Calculated properties

formula, space group, system, measured, functional, remark, result
RbLiGeF6, #149, (11-20)-plane biaxial strain: +2%, -, DFT (PBEsol), -, median of the optical transition energies 15.18 eV; elastic strain energy 1.036 meV atom⁻¹; avg. in-plane stress (+ = tension) 0.923 GPa
ZrTiPt2Si2, #115, -, -, WC, doubtful: it includes the strain energy of another functional's geometry, heat of formation -1.0 eV atom⁻¹
lanthanum pyrosilicate, #12, -, -, DFT (PBEsol), -, avg. NN distance at the La site (6 neighbors) 2.407 Å
Sn2SiSSe5, #156, -, -, LAK, -, hole effective mass (harmonic mean over directions) 0.599 m0
Sc3IrZn2, #139, "I4/mmm-ordered, unlike-pair fraction 67%", -, DFT (PBEsol), -, density of states within about 0.4 eV of the Fermi energy 0.588 states/eV per atom; energy difference ΔE with respect to the P4/mmm ordered configuration -18.58 meV atom⁻¹
HfZr4Zn5, #123, uniaxial strain ∥ [100]: -0.8%, -, DFT (r2SCAN), -, cell length c 16.64 Å; crystal density 7.951 g/cm3; average nearest-neighbor distance 2.862 Å; shortest Zn nearest-neighbour distance 2.834 Å; maximum distance from Zn to its first-shell neighbors 3.372 Å; mean transverse normal strain 0.315 %
Pb3Hg3S2Te4, #156, -, -, DFT (r2SCAN), -, volume per atom 37 Å³ per atom
W2TiSe4Te2, #156, -, -, DFT-LDA, -, density of states within about 0.2 eV of the Fermi energy 0.425 states/eV per atom
Mg4HfGeO8, #12, -, -, SevenNet-l3i5 (machine-learned potential), without LO-TO splitting, maximum zone-center phonon frequency (no LO-TO splitting) 691 cm-1
BaTi2O5, Pnma, -, -, evGW@r²SCAN, -, calculated minimum direct band gap 5.779 eV
Ru4CuPt3Al8, #139, -, -, DFT (r2SCAN), -, crystal density 9.782 g/cm3; average nearest-neighbor distance 2.584 Å; cell parameter a 8.345 Å; cell length c 6.187 Å; avg. NN distance at the Cu site (8 neighbors) 2.580 Å
Al2SiO5, #63, -, "Al2SiO5 (sillimanite, Pnma): bulk modulus = 164 GPa (298 K)", rigid-ion Morse (force field), doubtful: it relaxed to a cell whose proportions differ from the given one's by over 8%, bulk modulus 188 GPa
PbGeAs2, #122, at 2 GPa, -, PBE0, -, calculated minimum direct band gap 0.851 eV
Ti3SbO2, #164, at 9 GPa, -, hybrid DFT (HSE06), -, calculated VBM–CBM gap 0.0 eV
monostrontium ruthenate, #11, -, -, MACE-MPA-0 (machine-learned potential), -, heat of formation -1.9 eV atom⁻¹
MgCdZn2O4, R3m, "+2% uniaxial strain along [0001], other dimensions held", -, DFT (r2SCAN), -, average nearest-neighbor distance 2.002 Å; shortest Mg nearest-neighbour distance 1.982 Å; maximum distance from Mg to its first-shell neighbors 2.002 Å
Zn2STe, R3m, -, -, SG4, -, calculated minimum direct band gap 0.218 eV
Si3Se4, #12, -, -, DFT (r2SCAN), -, "crystal density 4.492 g/cm3; average nearest-neighbor distance 2.549 Å; cell parameter a 14.24 Å; unit cell dimension b 3.628 Å; cell length c 6.387 Å; ∠(a, c) of the conventional cell 116.3 deg"
NiPt3Si8, #221, -, -, LAK, -, volume per atom 15 Å³ per atom
WAu5, #189, (0001)-plane biaxial strain: +2.4%, -, DFT-LDA, -, density of states within about 0.2 eV of the Fermi energy 0.539 states/eV per atom; elastic strain energy 17.88 meV atom⁻¹; avg. in-plane stress (+ = tension) 6.949 GPa
VMo8, #139, (001)-plane biaxial strain: +2.4%, -, LDA (VWN), -, calculated VBM–CBM gap 0.0 eV
D022 NbPd3, I4/mmm, at 4 GPa, NbPd3 (I4/mmm) at ambient pressure: volume = 14.90 Å³/atom (diffraction), DFT (r2SCAN), -, volume per atom 15 Å³ per atom
NiAgIr6, #123, -, -, r²SCAN-L, -, density of states within about 0.2 eV of the Fermi energy 1.244 states/eV per atom; electron spin polarization in an energy window around EF -23.17 %; maximum site-projected spin moment 0.905 Bohr magnetons
Hf2MnFeIr2Al2, P-4m2, -, -, rVV10, -, bulk modulus 192 GPa
barium indium oxide, #46, (001)-plane biaxial strain: -0.5%, -, DFT (PBEsol), doubtful, hole effective mass (harmonic mean over directions) 0.697 m0
BiZnPTe, #166, -, -, HSEsol, -, calculated VBM–CBM gap 0.8 eV
Ti6C5N, C2/m, -, -, SevenNet-0 (machine-learned potential), -, heat of formation -1.1 eV atom⁻¹
MgZn2Hg2Te5, #44, -, -, PET-OMat-S (machine-learned potential), -, heat of formation -0.4 eV atom⁻¹
HfZrTi2Nb4Ge4, #38, at 16 GPa, -, DFT (PBEsol), -, volume per atom 16 Å³ per atom
RhNiCu3Al5, #99, (100)-plane biaxial strain: -2%, -, DFT (r2SCAN), -, cell length c 14.15 Å; crystal density 6.417 g/cm3; average nearest-neighbor distance 2.531 Å; shortest Al nearest-neighbour distance 2.480 Å; maximum distance from Al to its first-shell neighbors 3.059 Å; (100) out-of-plane strain 2.946 %
NbIrGa5, #123, -, -, LAK, -, density of states within about 0.2 eV of the Fermi energy 0.444 states/eV per atom
MgBe3Se4, P-43m, -, -, DFT (r2SCAN), without LO-TO splitting, maximum zone-center phonon frequency (no LO-TO splitting) 542 cm-1